- Al5Mg3ScC6 in #8: r²SCANh E_form -0.2 eV atom⁻¹
- Bi6GeTe9I2 in P-3m1: r²SCAN+rVV10 E_form -0.3 eV atom⁻¹
- MnLiF3 in #9: r²SCAN+U maximum magnetic moment on an individual atom 4.22 μB, saturation magnetization 0.00 T, lowest energy among non-FM spin configurations, referenced to FM -13 meV per magnetic atom
- RuSrO3 in #15: r2SCAN E_form -2.0 eV atom⁻¹
- YLiF4 in #140, temperature: 300: Boltzmann equation in PET-MAD, on a structure that the potential relaxed and DFT didn't fractional contribution of the wave-like channel to κph at T = 300 K from the BTE using a machine-learning potential (MLP) 17.00 %, four-phonon scattering rate normalized to the total rate for heat-carrying phonons at 300 K (BTE with MLP force constants) 13.0 %, MFP below which phonons contribute 50% of κ_lat at 300 K (ML potential, BTE) 8.6 nm, 300 K lattice thermal conductivity (LTC) along a from the Peierls–Boltzmann equation using a machine-learned potential 4.12 W/mK, κL along b at 300 K (BTE, MLIP) 4.12 W/mK, κL along c at 300 K (MLIP-BTE) 2.45 W/mK [observed: YLiF4 (I41/a): thermal conductivity 7.2 W/(m K) (along c, 300 K); YLiF4 (I41/a): thermal conductivity 7.2 W/(m K) (single crystal, in the basal plane)]
- GaCr5Se8 in C2/m: r2SCAN calculated density 5.32 g/cm3, energy above the lowest-energy combination of other phases 69 meV per atom, atomization energy per atom 3.63 eV atom⁻¹
- Cs3AsS3 in P213: r²SCAN+rVV10 shear modulus μ 5 GPa, E 13 GPa
- Cu6BaO4 in #91, temperature: 300: Boltzmann equation in PET-MAD, on a structure that the potential relaxed and DFT didn't MLIP-BTE ⟨κ_lat⟩ at 300 K 0.77 W/mK, lattice thermal conductivity along the most conductive direction at 300 K from the Boltzmann transport equation with a machine-learned potential 0.90 W/mK, lattice contribution to the thermal conductivity at 300 K, minimized over direction (Boltzmann equation, ML interatomic potential) 0.70 W/mK, κph anisotropy ratio (max/min, 300 K, MLFF + BTE) 1.28, Tr(κL)/3 of the isotope-pure crystal at 300 K from the phonon Boltzmann equation with an ML interatomic potential 0.77 W/mK, MLIP-BTE average phonon linewidth normalized by frequency at 300 K 3.73 %
- HfCl2 in #194, temperature: 300: r²SCAN+rVV10 maximum directional lattice thermal conductivity at 300 K from the Boltzmann transport equation with r2SCAN 66.91 W/mK, directionally averaged lattice thermal conductivity κl at 300 K for a monoisotopic composition (Peierls–Boltzmann equation, r2SCAN) 49.38 W/mK, four-phonon contribution to the total scattering rate of heat-carrying phonons at 300 K (BTE, r2SCAN) 7.0 %, phonon MFP at 50% of cumulative κL at 300 K from the Boltzmann transport equation with r2SCAN 142.4 nm, lattice thermal conductivity along the a axis at 300 K from the Boltzmann transport equation with r2SCAN 66.91 W/mK, component of the lattice thermal conductivity tensor along b at 300 K (DFT-r2SCAN, BTE) 66.91 W/mK
- BeMg4Si10O25 in #13: r²SCAN, of the electrons alone, at long wavelengths refractive index (RI) 1.495, birefringence 0.029
- Tl2MgSnSe4 in I-42m: r²SCAN+rVV10 calculated band gap 0.9 eV
- Al4B9 in #166: r2SCAN magnetic moment per atom 0.0 Bohr magnetons per atom
- Ga2InN3 in #9, gap: own, wavelength: 1550, thickness: 500: r²SCAN with independent particles and r²SCANh's gap, where absorption reaches 1 per μm photon energy at which the absorption coefficient reaches 1 μm⁻¹ 1.88 eV
- ordered Zr0.5Ti0.5 in #187, start: r²SCAN: G0W0 from r²SCAN τe at 2 eV (G₀W₀) 3.3 fs, inelastic mean free path of electrons at 2 eV from one-shot GW 0.8 nm, inelastic lifetime τ of 2 eV holes in the G0W0 approximation 2.9 fs, G0W0 hole inelastic mean free path at 2 eV 0.7 nm, inelastic mean free path of electrons at 5 eV from one-shot GW 0.2 nm
- W2Ta2Ba3K2O15 in #164: HSE06 calculated smallest valence-to-conduction band separation at the same k-point 4.71 eV
- PtNiMg2Sr8 in #44: r2SCAN calculated band gap 0.0 eV